DFT results

As measured, unstrained BaAu2P4 (Fddd) has a volume of 22.54 Å³/atom (293 K, diffraction). N12 predicts that BaAu2P4 (Fddd) (-1% biaxial strain in the (010) plane) has a volume of 22.3 Å³ per atom. When unstrained VO2 (P42/mnm) is measured, the volume is 9.77 Å³/atom (diffraction). DFT (r2SCAN) predicts that rutile vanadium dioxide (uniaxial strain ε = -1% along [110]) has a volume of 9.7 Å³ per atom.